{"compound": "MnGaSi", "space_group": "I4/mmm", "method": "phonons alone in r2SCAN, at 300 K", "electron mean free path λ at 300 K (r2SCAN, with any SOC correction) [nm]": 5.0, "intrinsic (phonon-limited) resistivity ρ at 300 K [μΩ cm]": 38.51}
{"compound": "Lu2SiPO6N", "space_group": "Cm", "method": "HSE", "total magnetic moment per atom [μ_B/atom]": 0.00}
{"compound": "Co5Be3GeSi", "space_group": "R3m", "method": "r²SCAN", "volume per atom [Å^3/atom]": 9.5}
{"compound": "Zn2Ti5O12", "space_group": "R-3", "method": "r2SCANh", "total magnetic moment per atom [μ_B/atom]": 0.00}
{"compound": "PdTl", "space_group": "P63/mmc", "method": "r²SCAN", "shear modulus [GPa]": 14, "modulus of elasticity in tension [GPa]": 40}
{"compound": "KCu2VTe4", "space_group": "Ama2", "method": "r2SCAN+rVV10", "E_f [eV/atom]": -0.48}
{"compound": "CuNi3O4", "space_group": "I4/mcm", "method": "r2SCAN+U+rVV10", "density [g/cm3]": 6.88, "energy above the convex hull of competing phases [meV atom⁻¹]": 26}
{"compound": "Ni4Bi3", "space_group": "Cmcm", "system": "(100) surface, no spin", "method": "r2SCAN+rVV10", "surface formation energy [J/m^2]": 0.83}
{"compound": "C40 titanium disilicide", "system": "(11-21) facet", "method": "r²SCAN", "surface formation energy [J/m^2]": 1.77}
{"compound": "ZnInNS", "space_group": "Pmn21", "method": "r2SCAN+rVV10", "E_f [eV/atom]": -0.53}
{"compound": "CsTaB2O6", "space_group": "Pmn21", "method": "r2SCAN+rVV10", "bulk modulus B0 [GPa]": 69}
{"compound": "β-In2Se3", "space_group": "R-3m", "method": "r2SCAN+rVV10", "bulk modulus B0 [GPa]": 37, "experiment": "In2Se3 (beta' (monoclinic, layered), C2/m): bulk modulus = 41.7 GPa (powder, synchrotron XRD in diamond anvil cell)"}
{"compound": "NaTlS", "space_group": "Pnma", "method": "G0W0 with spin-orbit coupling", "computed band gap Eg [eV]": 1.50}
{"compound": "VO2F (vanadium dioxide fluoride)", "space_group": "Cc", "method": "r²SCAN", "remark": "without LO-TO splitting", "maximum zone-center phonon frequency (no LO-TO splitting) [cm^-1]": 1048}
{"compound": "Mg2NiAl3", "space_group": "P63/mmc", "method": "GGA-PBEsol", "computed band gap Eg [eV]": 0.00}
{"compound": "CuGeSiAsTe", "space_group": "P21/c", "method": "r²SCAN", "density [g/cm3]": 5.01, "energy above the convex hull of competing phases [meV atom⁻¹]": 72, "cohesive energy of the solid [eV/atom]": 3.55, "density of states at the Fermi energy [per eV per atom]": 0.12}
{"compound": "ZnGa12As2Te13", "space_group": "Cm", "method": "r2SCAN, static, by perturbation theory", "powder average of the second-order non-linear coefficient d at zero frequency [pm/V]": 63.34, "maximum static SHG coefficient for parallel polarizations [pm/V]": 124.44}
{"compound": "ZnGaGeN3", "space_group": "C2221", "system": "temperature: 300", "method": "Boltzmann equation in r2SCAN", "average κL (r2SCAN, 300 K) [W/mK]": 71.9, "lattice contribution to the thermal conductivity along the least conducting axis at 300 K, calculated by solving the BTE with the r²SCAN functional [W/mK]": 66.98, "ratio of largest to smallest principal lattice thermal conductivity at 300 K from the phonon Boltzmann equation at the r²SCAN level": 1.14, "mean phonon Γ/ω at 300 K (r2SCAN BTE) [%]": 0.45, "ratio of coherence conductivity κc to total lattice thermal conductivity κL at 300 K (BTE with the r2SCAN functional) [%]": 0.59}
{"compound": "ZrCoAs", "space_group": "F-43m", "method": "r2SCAN with the gap of HSE06, with independent particles", "thin-film extinction coefficient (k) at λ = 365 nm": 2.66, "real part of the film's complex refractive index at 365 nm": 4.68}
{"compound": "CaPd3O6", "space_group": "Cmmm", "system": "temperature: 300", "method": "Boltzmann equation in PET-MAD, on a structure that the potential relaxed and DFT didn't", "relative coherence contribution to the lattice thermal conductivity at 300 K (BTE, machine-learned potential) [%]": 0.84, "relative contribution of four-phonon processes to the scattering of heat-carrying modes at 300 K, from the Boltzmann transport equation with a machine-learned potential [%]": 5.3, "κ-weighted median phonon MFP (MLIP, BTE, 300 K) [nm]": 122.3, "κL along a at 300 K (MLIP, BTE) [W/mK]": 31.09, "bb component of the lattice thermal conductivity tensor at 300 K (BTE with MLIP force constants) [W/mK]": 24.69, "phonon thermal conductivity along the c axis at 300 K from the BTE with an ML potential [W/mK]": 35.41}
{"compound": "ZnCoMn5N7", "space_group": "Cm", "system": "(20-3) facet", "method": "r²SCAN", "surface formation energy [J/m^2]": 0.90}
{"compound": "NaInSb4", "space_group": "Pnma", "method": "r²SCAN", "total magnetic moment per atom [μ_B/atom]": 0.00}
{"compound": "NiHfO3", "space_group": "R-3", "method": "r2SCAN+U", "largest atom-resolved magnetic moment [μB]": 1.72, "magnetization [T]": 0.00, "energy by which FM order is favored over the best competing order [meV per magnetic atom]": -2}
{"compound": "Li3BO", "space_group": "R-3m", "method": "GGA-PBEsol", "logarithmic average phonon frequency ω_log [meV]": 58.5, "intrinsic London penetration depth [nm]": 96, "ξ_clean [nm]": 177, "superconducting gap variation over the Fermi surface [%]": 203, "λep⟨(ħω)²⟩ [meV²]": 1961}